| Crystal | Symmetry | Functional | Atomic volume [Å³/atom] | expt. |
|---|---|---|---|---|
| phosphoryl fluoride | No. 164 | r2SCAN+rVV10 | 13.9 | - |
| GaAl3N4 | I-42m | DFT-r2SCAN | 10.7 | - |
| FeNiLaSrO$_{6}$ | No. 146 | DFT-r2SCAN | 11.2 | - |
| zinc-blende InSb | F-43m | r2SCAN+rVV10 | 34.7 | volume = 33.98 Å³/atom (diffraction) |
| ZnMgS$_{2}$ | No. 115 | DFT-r2SCAN | 21.1 | - |
| lithium manganese phosphate | No. 33 | DFT-r2SCAN | 12.6 | LiMnPO4 (Pnma): volume = 10.81 Å³/atom (diffraction) |
| cubic perovskite cesium germanium chloride | - | DFT-r2SCAN | 29.4 | - |
| cubic VSrO$_{3}$ | - | DFT-r2SCAN | 11.3 | volume = 11.32 Å³/atom (diffraction) |
| half-Heusler CdLiSb | - | r2SCAN+rVV10 | 24.5 | - |
| zinc-blende GaSb | F-43m | r2SCAN+rVV10 | 28.4 | - |
| ZnMg$_{3}$O$_{4}$ | No. 221 | DFT-r2SCAN | 9.4 | - |